First-principles data

* CaLaAlO₄ (space group I4mm): GGA-PBEsol V/N 11.9 Å3/atom
* HfZrS₂Se₂, 2D sheet, biaxially strained in plane by +1%: GGA-PBE ionization potential (IP) 6.12 eV
* Ta₆AsP₅ (space group P6̄2m), +3% [0001] uniaxial strain: GGA-PBEsol mean ε_trans -1.112 %
* InAuS3 (space group Cc), +1.5% biaxial strain in the (001) plane: AM05 (remark: doubtful) directionally averaged hole effective mass (harmonic mean) 1.326 m_0
* Ba2LaRuO6 (space group P-1), +2% uniaxial strain along [100]: GGA-PBEsol V/N 15.3 Å3/atom; vs experiment: unstrained Ba2LaRuO6 (P-1): volume 15.59 Å³/atom (diffraction)
* Hf2ZrCN2 (space group Imm2): PET-OMAD-S (machine-learned potential) (remark: without LO-TO splitting) highest Γ-point phonon frequency 622 cm-1
* Li8SnO6 (space group R-3): GGA-PBEsol m_e* 0.61 m_0
* Mg₃ZnS₂Se₂ (space group I4/mmm): GGA-PBE cell parameter a 5.327 Å, cell length c 10.73 Å, volumetric mass density 3.929 g/cm^3, ⟨d_NN⟩ 2.660 Å
* CuGaSSe (space group Pmm2), +2% (001) biaxial strain, out-of-plane dimension fixed: GGA-PBE strain energy 7.075 meV/atom, average in-plane stress (tensile positive) 2.687 GPa
* Cd₄Pb₂S₃Se₃ (space group P3m1): GGA-PBEsol E_f -0.48 eV atom⁻¹
* PbTiO2S (space group Pmm2), at 3 GPa: LAK (remark: doubtful: it relaxed to a cell whose proportions differ from the given one's by over 8%) V/N 16.7 Å3/atom
* fluorite-type PtGa₂: PET-OMAD-S (machine-learned potential) (remark: without LO-TO splitting) highest Γ-point phonon frequency 171 cm-1
* MgTiCl₃ (space group Cmcm): GGA-PBEsol (remark: doubtful: it includes the strain energy of another functional's geometry) E_f -1.03 eV atom⁻¹
* InGaO₃ (space group R3c), +3% (112̄0) biaxial strain, out-of-plane dimension fixed: HSE06@PBE calculated energy gap 2.46 eV; vs experiment: unstrained InGaO3 (β-Ga2O3 type, C2/m): band gap 3.3 eV (approximate)
* ScGaN₂ (space group P3m1): SevenNet-l3i5 (machine-learned potential) V/N 13.2 Å3/atom
* Cd₃ZnS₄ (space group P4̄3m), (001) plane strained biaxially by +0.5%: GGA-PBEsol (remark: doubtful) mean high-frequency relative permittivity 6.369
* Hf₂ZrCAs (space group R3m): WC DOS near E_F (about ±0.2 eV) 0.594 states/eV per atom
* NbZn (space group P4/mmm): GGA-PBEsol direction-averaged ρλ 9.601 10⁻¹⁶ Ω m², resistivity–mean free path product in the basal plane 7.552 10⁻¹⁶ Ω m², c-axis resistivity scaling figure of merit (ρ_0λ) 20.99 10⁻¹⁶ Ω m², Poisson's ratio (Hill) 0.310, longitudinal sound speed in the polycrystalline material 5.489 km s⁻¹, transverse elastic wave velocity in the polycrystal 2.882 km s⁻¹
* Ca₃HfZr₂O₉ (space group Cmmm): GGA-PBEsol E_f -3.23 eV atom⁻¹
* Ge₂N₂O (space group Cmc2₁), (001) plane strained biaxially by +1%: GGA-PBE cell parameter a 9.554 Å, cell parameter along the b axis 5.908 Å, cell length c 5.182 Å, volumetric mass density 4.298 g/cm^3, ⟨d_NN⟩ 1.819 Å, min. O–1NN distance 1.797 Å; vs experiment: Ge2N2O (Cmc21): a = 9.312, b = 5.755, c = 5.105 Å (time-of-flight neutron diffraction, on the paper's own axes)
* CdBeH₂F₂ (space group Cmmm): vdW-DF-C09 directionally averaged hole effective mass (harmonic mean) 1.066 m_0
* ZrTiV₂Co₄Si₄ (space group Pm), (001) plane strained biaxially by -2%: r²SCAN V/N 12.4 Å3/atom
* ZnCd₃Se₄ (space group P4̄3m): PBE+D3 calculated energy gap 0.70 eV
* Sr2YNbO6 (space group P4/mmm): DFT-LDA (remark: doubtful: it includes the strain energy of another functional's geometry) E_f -3.48 eV atom⁻¹